Simulation summary

When Sr2MgHg3 in Cm is calculated with DFT (PBEsol), the average volume per atom is 27.6 Å³/atom.
When Pb7SiC4 in #156 (8 GPa) is calculated with rVV10, the average volume per atom is 21.9 Å³/atom.
When HfRu3C in #221 (under biaxial strain of -1.6% in the (110) plane) is calculated with DFT (r2SCAN), the average volume per atom is 13.1 Å³/atom.
We ran DFT (r2SCAN) on Eu2ZnH6 in #164 and found that its average volume per atom is 10.6 Å³/atom.
When MnAu8Cu2 in C2/m (+0.75% biaxial strain in the (100) plane) is calculated with DFT (r2SCAN), the average volume per atom is 16.4 Å³/atom.
When Sc2ZnAl in #123 is calculated with r2SCAN+D3(BJ)-ATM+SOC, the average volume per atom is 18.6 Å³/atom.
We ran BEEF-vdW on Ru2RhAl3 in #123 and found that its average volume per atom is 13.6 Å³/atom.
We ran HSE06+D3 on HfZrTiSe6 in P312 (+0.5% biaxial strain in the (0001) plane) and found that its average volume per atom is 24.8 Å³/atom.
When WZrSiGe3 in #5 is calculated with PET-OMat-S (machine-learned potential), the average volume per atom is 16.3 Å³/atom.
When D019 Fe3Ga (parallel spins) is calculated with DFT (r2SCAN), the average volume per atom is 12.2 Å³/atom. Measurements on Fe3Ga (Pm-3m) find a volume of 12.45 Å³/atom (diffraction).
When Zr3O in #182 (20 GPa) is calculated with DFT (r2SCAN), the average volume per atom is 16.0 Å³/atom. Experiment gives Zr3O (R-3c) at ambient pressure a volume of 17.83 Å³/atom (diffraction).
We ran DFT (PBEsol) on TiFe2Zn in #123 (remark: doubtful) and found that its average volume per atom is 12.3 Å³/atom.